Calculated properties

WS3 (tungsten trisulphide) (P6/mmm) was studied in PBE+D3(BJ), where its theoretical density equals 4.237 g cm⁻³, its mean NN distance equals 2.331 Å, its lattice parameter along the a axis equals 9.043 Å, its unit cell dimension c equals 4.648 Å and its shortest W nearest-neighbor distance equals 2.324 Å.
Within DFT-PBE, zinc-blende gallium(III) arsenide (+0.75% biaxial strain in the (001) plane) is found to have a theoretical density of 5.018 g cm⁻³, a mean NN distance of 2.496 Å, a minimum first-shell coordination distance d_min of As of 2.496 Å, a longest As bond length in the first coordination shell of 2.496 Å and a strain along the (001) plane normal of -0.629 %. Experiment gives unstrained GaAs (F-43m) a density of 5.34 g/cm³ (single crystal).
In3AlB2P6 (Cm) was studied in DFT-PBE, where its theoretical density equals 4.004 g cm⁻³, its mean NN distance equals 2.193 Å, its lattice parameter along the a axis equals 6.590 Å, its b lattice parameter equals 11.42 Å, its unit cell dimension c equals 6.743 Å and its conventional-cell β equals 108.9 °.
Within DFT-PBE, In2GaAs3 (I-4m2) is found to have a theoretical density of 5.251 g cm⁻³, a mean NN distance of 2.597 Å, a lattice parameter along the a axis of 4.271 Å, a unit cell dimension c of 18.17 Å and an avg. NN distance at the As site (4 neighbors) of 2.619 Å.
La2YAlO6 (Pm) was studied in DFT-PBE, where its theoretical density equals 4.711 g cm⁻³, its mean NN distance equals 2.054 Å, its lattice parameter along the a axis equals 5.896 Å, its b lattice parameter equals 3.865 Å, its unit cell dimension c equals 8.115 Å and its conventional-cell β equals 111.0 °.
zirconium nickel tin half-Heusler (-1% biaxial strain in the (001) plane) was studied in DFT-PBEsol, where its theoretical density equals 8.092 g cm⁻³, its mean NN distance equals 2.616 Å, its minimum first-shell coordination distance d_min of Sn equals 2.616 Å, its longest Sn bond length in the first coordination shell equals 2.616 Å and its strain along the (001) plane normal equals 0.586 %. When unstrained ZrNiSn (MgAgAs type, F-43m) is measured, the density is 7.81 g/cm³ (X-ray density, X-ray powder diffraction).
CoAgP4 (P21/c) was studied in DFT-PBE, where its theoretical density equals 5.283 g cm⁻³, its mean NN distance equals 2.245 Å, its lattice parameter along the a axis equals 5.705 Å, its b lattice parameter equals 5.659 Å, its unit cell dimension c equals 5.661 Å and its conventional-cell β equals 90.00 °.
Within DFT-PBEsol, K2PdC2 (P-3m1) is found to have a theoretical density of 2.953 g cm⁻³, a mean NN distance of 2.098 Å, a lattice parameter along the a axis of 5.092 Å, a unit cell dimension c of 5.226 Å and an avg. NN distance at the K site (12 neighbors) of 3.360 Å. Experiment gives it a = 5.076 Å (4 K, neutron powder diffraction).
HfZr2MoN4 (Pmm2) was studied in DFT-PBEsol, where its theoretical density equals 9.500 g cm⁻³, its mean NN distance equals 2.203 Å, its lattice parameter along the a axis equals 3.155 Å, its b lattice parameter equals 4.493 Å, its unit cell dimension c equals 6.324 Å and its avg. NN distance at the Mo site (6 neighbors) equals 2.235 Å.
Within DFT-PBEsol, Co3NiSi4 (R3) is found to have a theoretical density of 6.775 g cm⁻³, a mean NN distance of 2.305 Å, a lattice parameter along the a axis of 6.214 Å, a unit cell dimension c of 7.648 Å and an avg. NN distance at the Ni site (13 neighbors) of 2.519 Å.
SnGe (P63mc) was studied in DFT-PBE, where its theoretical density equals 5.324 g cm⁻³, its mean NN distance equals 2.683 Å, its lattice parameter along the a axis equals 4.382 Å, its unit cell dimension c equals 7.177 Å and its shortest Sn nearest-neighbor distance equals 2.683 Å.
Within DFT-r2SCAN, KScHf2O6 (Amm2) is found to have a theoretical density of 6.545 g cm⁻³, a mean NN distance of 2.085 Å, a lattice parameter along the a axis of 8.136 Å, a b lattice parameter of 5.659 Å, a unit cell dimension c of 5.919 Å and an avg. NN distance at the Sc site (11 neighbors) of 2.695 Å.
Within DFT-PBE, sodalite-type magnesia is found to have a theoretical density of 2.254 g cm⁻³, a mean NN distance of 1.989 Å, a lattice parameter along the a axis of 5.627 Å and a shortest Mg nearest-neighbor distance of 1.989 Å. Experimentally, MgO (periclase, Fm-3m) has a density of 3.58 g/cm³ (298 K).
Within DFT-r2SCAN, ordered Sn0.25Ge0.5Si0.25O2 (Pmmn) is found to have a theoretical density of 6.035 g cm⁻³, a mean NN distance of 1.846 Å, a lattice parameter along the a axis of 6.234 Å, a b lattice parameter of 6.354 Å and a unit cell dimension c of 5.836 Å.
VW3Ge2Si6 (Cm) was studied in DFT-PBEsol, where its theoretical density equals 9.307 g cm⁻³, its mean NN distance equals 2.590 Å, its lattice parameter along the a axis equals 7.907 Å, its b lattice parameter equals 4.546 Å, its unit cell dimension c equals 9.096 Å and its conventional-cell β equals 90.06 °.
NiRh2 (I4/mmm) was studied in DFT-PBEsol, where its theoretical density equals 11.68 g cm⁻³, its mean NN distance equals 2.557 Å, its lattice parameter along the a axis equals 2.648 Å, its unit cell dimension c equals 10.73 Å and its avg. NN distance at the Rh site (12 neighbors) equals 2.619 Å.
Within r2SCAN+D3(BJ), ordered HfSSe0.5Te0.5 (P3m1) is found to have a theoretical density of 7.005 g cm⁻³, a mean NN distance of 2.629 Å, a lattice parameter along the a axis of 3.632 Å, a unit cell dimension c of 13.02 Å and an avg. NN distance at the Hf site (6 neighbors) of 2.671 Å.
Within DFT-r2SCAN, TlSbO3 (R-3) is found to have a theoretical density of 8.520 g cm⁻³, a mean NN distance of 2.106 Å, a lattice parameter along the a axis of 5.998 Å, a unit cell dimension c of 14.04 Å and an avg. NN distance at the Tl site (6 neighbors) of 2.321 Å.
Within DFT-PBEsol, Mn3Ru3AsP2 (P-6) is found to have a theoretical density of 8.409 g cm⁻³, a mean NN distance of 2.415 Å, a lattice parameter along the a axis of 6.315 Å, a unit cell dimension c of 3.459 Å and an avg. NN distance at the Ru site (4 neighbors) of 2.377 Å.
Within DFT-r2SCAN, Mg5Se4Te (I-4m2) is found to have a theoretical density of 3.404 g cm⁻³, a mean NN distance of 2.601 Å, a lattice parameter along the a axis of 4.282 Å, a unit cell dimension c of 30.06 Å and an avg. NN distance at the Mg site (4 neighbors) of 2.618 Å.
antiperovskite Mn3InC was studied in DFT-PBE, where its theoretical density equals 7.902 g cm⁻³, its mean NN distance equals 2.135 Å, its lattice parameter along the a axis equals 3.943 Å and its avg. NN distance at the In site (12 neighbors) equals 2.788 Å. Experimentally, Mn3InC (Pm-3m) has a = 3.997 Å (room-temperature powder XRD).
Within DFT-PBEsol, In3GaSe4 (I422) is found to have a theoretical density of 5.975 g cm⁻³, a mean NN distance of 2.791 Å, a lattice parameter along the a axis of 7.787 Å, a unit cell dimension c of 6.692 Å and an avg. NN distance at the Se site (2 neighbors) of 2.619 Å.
Within DFT-PBEsol, ordered Ca0.75Sr0.25 (P63/mmc) is found to have a theoretical density of 1.984 g cm⁻³, a mean NN distance of 3.889 Å, a lattice parameter along the a axis of 7.853 Å, a unit cell dimension c of 6.517 Å and an avg. NN distance at the Ca site (12 neighbors) of 3.945 Å.
B4Al4NP7 (Cm) was studied in DFT-PBE, where its theoretical density equals 2.654 g cm⁻³, its mean NN distance equals 2.006 Å, its lattice parameter along the a axis equals 23.09 Å, its b lattice parameter equals 3.468 Å, its unit cell dimension c equals 5.986 Å and its conventional-cell β equals 94.22 °.
Within DFT-PBE, YN (yttrium mononitride) (P-6m2) is found to have a theoretical density of 5.748 g cm⁻³, a mean NN distance of 2.465 Å, a lattice parameter along the a axis of 3.354 Å, a unit cell dimension c of 3.052 Å and a shortest Y nearest-neighbor distance of 2.465 Å. Experiment gives YN (cubic, Fm-3m) a density of 5.9 g/cm³ (theoretical density).
Within DFT-PBEsol, TaAs (tantalum arsenide) (P-6m2) is found to have a theoretical density of 12.45 g cm⁻³, a mean NN distance of 2.606 Å, a lattice parameter along the a axis of 3.375 Å, a unit cell dimension c of 3.459 Å and an avg. NN distance at the As site (6 neighbors) of 2.606 Å.
rock-salt barium sulphide (Fm-3m) was studied in DFT-r2SCAN, where its theoretical density equals 4.248 g cm⁻³, its mean NN distance equals 3.211 Å, its lattice parameter along the a axis equals 6.422 Å and its avg. NN distance at the S site (6 neighbors) equals 3.211 Å. Measurements on BaS (Fm-3m) find a density of 4.3 g/cm³ (cubic, 293 K) and a = 6.38 Å (cF8).
AuAgSe (Pmmm) (at 15 GPa) was studied in DFT-PBEsol, where its theoretical density equals 10.66 g cm⁻³, its mean NN distance equals 2.433 Å and its avg. NN distance at the Au site (2 neighbors) equals 2.402 Å.
TiVCu2 (Pmm2) was studied in DFT-PBE, where its theoretical density equals 6.886 g cm⁻³, its mean NN distance equals 2.602 Å, its lattice parameter along the a axis equals 2.637 Å, its b lattice parameter equals 4.558 Å, its unit cell dimension c equals 4.532 Å and its avg. NN distance at the V site (12 neighbors) equals 2.678 Å.
Within DFT-PBEsol, Sr3PCl3 (Pm-3m) is found to have a theoretical density of 3.141 g cm⁻³, a mean NN distance of 2.979 Å, a lattice parameter along the a axis of 5.959 Å and an avg. NN distance at the Sr site (6 neighbors) of 2.979 Å.
ordered Sn0.75Si0.25C (P-43m) (+2.4% biaxial strain in the (001) plane) was studied in DFT-PBE, where its theoretical density equals 5.936 g cm⁻³, its mean NN distance equals 2.053 Å, its minimum first-shell coordination distance d_min of Si equals 1.959 Å, its longest Si bond length in the first coordination shell equals 1.959 Å and its strain along the (001) plane normal equals -2.079 %.
ordered Cd0.75Zn0.25Se (Cm) was studied in DFT-PBE, where its theoretical density equals 5.330 g cm⁻³, its mean NN distance equals 2.590 Å, its lattice parameter along the a axis equals 15.90 Å, its b lattice parameter equals 4.281 Å, its unit cell dimension c equals 14.87 Å and its conventional-cell β equals 117.8 °.